DFT results

| compound | space group | system | expt. | method | computed smallest direct gap [eV] |
|---|---|---|---|---|---|
| M'-yttrium orthotantalate | P2/c | (010) biaxial strain, ε∥ = -1.5%, ε⊥ = 0 | unstrained YTaO4 (C2/c): band gap 5.0 eV (transmittance) | DFT (LDA) | 4.370 |
| 6H-CdI2 | P3m1 | - | CdI2 (P63mc): smallest direct gap 3.8 eV (at an unstated temperature, by optical reflectivity, on a single crystal) | evGW0@r²SCAN | 4.077 |
| orthorhombic Rb2Na2HfTe4 | C222 | in the Cs2Na2HfTe4 lattice | - | DFT-HSE06 | 2.838 |
| LiHg2AlSe4 | I-4 | - | - | LC-ωPBE+SOC | 6.143 |
| B5P3Sb2 | R3m | +3% biaxial strain in the (0001) plane, other dimensions held | - | DFT-r2SCAN | 0.938 |
| tetragonal Sr2BeN2 | I4/mmm | in the Ca2BeN2 lattice | - | DFT-HSE06 | 2.063 |
| rhombohedral Li3NbS3Te | R3m | (0001) biaxial strain, ε = +1% | - | DSH | 4.635 |
| tetragonal NaLiRaSnSe4 | I-4 | +3.6% uniaxial deformation along [001], cell otherwise fixed | - | r²SCAN+D3(BJ)+SOC | 2.393 |
| In2Al5P3As4 | R3m | - | - | LC-ωPBE | 6.712 |
| Ta2O5 | Pmmn | -1% biaxial strain in the (001) plane | unstrained Ta2O5 (Amm2): band gap 4.0 eV (powder, diffuse reflectance) | DFT-PBEsol | 3.015 |
| orthorhombic Li2HgSiS2Se2 | Fmm2 | - | - | DFT-r2SCAN | 1.894 |
| In2AlN3 | I-4m2 | +0.75% biaxial strain in the (001) plane | - | WC | 0.579 |